aluminum phosphide (AlP) in P6$_{3}$mc, No. 186, lattice parameters set to AlAs values by GW (G0W0 from PBE) => calculated smallest direct gap 3.044 eV; vs observed: unstrained AlP (zincblende, F-43m): smallest direct gap = 3.63 eV (at zone centre, extrapolated to 0 K)
NaYF4 in R-3m by GW (G0W0 from PBE) => calculated smallest direct gap 10.16 eV
10H-zinc sulfide, +4.5% axial strain in the [0001] direction by HSE06@PBE => calculated smallest direct gap 2.879 eV; vs observed: unstrained ZnS (β, F-43m): band gap = 3.6 eV (0 K)
Pb5S3Te2 in I-4m2 by HSE => calculated smallest direct gap 1.099 eV
Ag$_{4}$ClI$_{3}$ in P3m1, No. 156, +3% shear, axes [1$\bar{1}$00] and [0001] by HSE06@PBE => calculated smallest direct gap 2.032 eV
ZrHf$_{3}$O$_{8}$ in Pmmm, No. 47 by DFT-LDA => calculated smallest direct gap 3.552 eV
SnGeP2 in R3m by HSE06@PBE => calculated smallest direct gap 1.521 eV
indium gallium aluminum oxide InGaAl₂O₆ in R3, uniaxial strain ε = +2% along [0001] by r2SCAN+D3(BJ) => calculated smallest direct gap 4.178 eV
TaSbO5 in I4mm by GGA-PBEsol => calculated smallest direct gap 2.082 eV
scandium(III) selenide (Sc$_{2}$Se$_{3}$) in Pnma, No. 62, biaxially strained by +2% in the (100) plane, cell otherwise fixed by PBE0 => calculated smallest direct gap 1.837 eV; vs observed: unstrained Sc2Se3 (Fddd): band gap = 2.13 eV
Sc$_{2}$InN$_{3}$ in P$\bar{3}$m1, No. 164 by HSE => calculated smallest direct gap 3.352 eV
GaSc$_{3}$O$_{6}$ in R3, No. 146 by PBE0 => calculated smallest direct gap 7.093 eV
In$_{3}$GaP$_{4}$ in Amm2, No. 38 by GGA-PBE => calculated smallest direct gap 0.629 eV; vs observed: In0.75Ga0.25P (P63mc): band gap = 1.6 eV (nanostructure, 10 K, photoluminescence assigned to band-to-band emission)
AlB$_{5}$N$_{6}$ in R32, No. 155 by HSE06@PBE => calculated smallest direct gap 5.217 eV
InGa$_{2}$N$_{3}$ in P3m1, No. 156, +1.2% axial strain in the [1$\bar{1}$00] direction by HSE06@PBE => calculated smallest direct gap 1.484 eV
Li$_{2}$TaNbO$_{6}$ in Amm2, No. 38 by GGA-PBE => calculated smallest direct gap 3.489 eV